Computed values

r2SCAN run on Ac2SeTeCl2 (#164) finished: cell volume per atom = 29.8 Å³ per atom
BEEF-vdW run on C22H14N2 (P21/c), at 3 GPa finished: cell volume per atom = 8.6 Å³ per atom; vs lab value: C22H14N2 (P21/c) at ambient pressure: volume = 9.59 Å³/atom (293 K, diffraction)
MN15 run on wurtzite magnesium selenide, -2.25% strain applied along the [11-20] axis finished: cell volume per atom = 26.3 Å³ per atom
r2SCAN+rVV10 run on CH3SnNO (#62) finished: cell volume per atom = 13.4 Å³ per atom
MACE-MPA-0 (machine-learned potential) run on ZrGeSiN4 (Imma), +1% biaxial strain in the (001) plane finished: cell volume per atom = 11.1 Å³ per atom
r2SCAN run on intermetallic Rh2Ni12CuAg (#65) finished: cell volume per atom = 11.5 Å³ per atom
PBEsol run on Li2Ba2SbBi (#187) finished: cell volume per atom = 31.4 Å³ per atom
MS2 run on Rb3CoH6 (rubidium cobalt hydride) (#225), under biaxial strain of +2.4% in the (111) plane finished: cell volume per atom = 16.0 Å³ per atom
PET-OMat-S (machine-learned potential) run on lanthanum cobaltate (#74), 3 GPa finished: cell volume per atom = 11.2 Å³ per atom; vs lab value: LaCoO3 (Pm-3m) at ambient pressure: volume = 11.15 Å³/atom (diffraction)
MACE-MPA-0 (machine-learned potential) run on La2CuP2O (#12), under biaxial strain of -0.5% in the (001) plane finished: cell volume per atom = 19.9 Å³ per atom
PET-OMat-S (machine-learned potential) run on Sc2GeO5 (#15), -2% strain applied along the [010] axis finished: cell volume per atom = 13.0 Å³ per atom; vs lab value: unstrained Sc2GeO5 (C2/c): volume = 12.69 Å³/atom (diffraction)
HSE06 run on Hf2SiNi4Ge4 (#71) finished: cell volume per atom = 14.8 Å³ per atom
vdW-DF3-opt1 run on elemental selenium (#166), 8 GPa finished: cell volume per atom = 20.5 Å³ per atom; vs lab value: Se (P21/c) at ambient pressure: volume = 29.25 Å³/atom (150 K, diffraction)
r2SCAN run on K4TlInCl6 (potassium thallium indium chloride) (#12) finished: cell volume per atom = 31.8 Å³ per atom
r2SCAN run on Y2TaN3O (Immm), at 10 GPa finished: cell volume per atom = 13.0 Å³ per atom
PBEsol run on Pb3BeS4 (lead beryllium sulfide) (#123) finished: cell volume per atom = 23.5 Å³ per atom